Calculated properties

PBE predicts that Na2TaNbO6 in R3, no. 146 (+1% strain along the [0001] axis, no transverse cell relaxation) has a mean electron effective mass of 0.77 electron masses.

HSE06@PBE predicts that ZrSi2O6 in C222, no. 21 has a calculated band gap of 6.79 eV.

PBEsol predicts that Cs2PbSnI6 in P4/m, no. 83 ((001) in-plane biaxial strain of -2.4%) has a strain normal to the (001) plane of 1.169 %.

LDA gives D022-TiGa3 a density of states within about 0.2 eV of the Fermi level of 0.365 states/eV per atom and a mean Fermi velocity of 5.454 10⁵ m/s.

LDA gives α-SnO in P4/nmm (+3% biaxial strain in the (001) plane) a volume of 17.2 Å³ per atom. In experiments on unstrained SnO (P4/nmm), the volume is 18.13 Å³/atom (296 K, diffraction).

EAM (force field) predicts that L12 Fe3Ni ((111) in-plane biaxial strain of -1.2%) has an energy relative to the unstrained cell of 5.203 meV/atom and a mean in-plane stress, positive in tension of -6.986 GPa.

PBE predicts that AgAl in P213, no. 198 has a density of 6.540 g/cm³, a mean distance to the nearest neighbour of 2.682 Å, a lattice constant a of 5.154 Å and a mean distance from the Ag site to its 7 nearest neighbours of 2.762 Å.

r²SCAN gives SrMnInF7 in C2/c, no. 15 a largest spin moment on one atom of 4.600 μB.

r²SCAN gives TiNiTl in P-62m, no. 189 a density of states within about 0.2 eV of the Fermi level of 0.408 states/eV per atom, a spin polarisation near the Fermi level of 24.38 % and a largest spin moment on one atom of 0.412 μB.

Stillinger-Weber (force field) gives CdHg3Se4 in P-43m a volume of 28.0 Å³ per atom.

MS2 gives Sr2HfSnO6 in P4/mcc, no. 124 (remark: doubtful) a hole mass (harmonic mean over directions) of 1.889 m_e.

PBE predicts that LiCu2P2 in I4/mmm (-1.2% uniaxial strain along [001]) has a calculated band gap of 0.00 eV.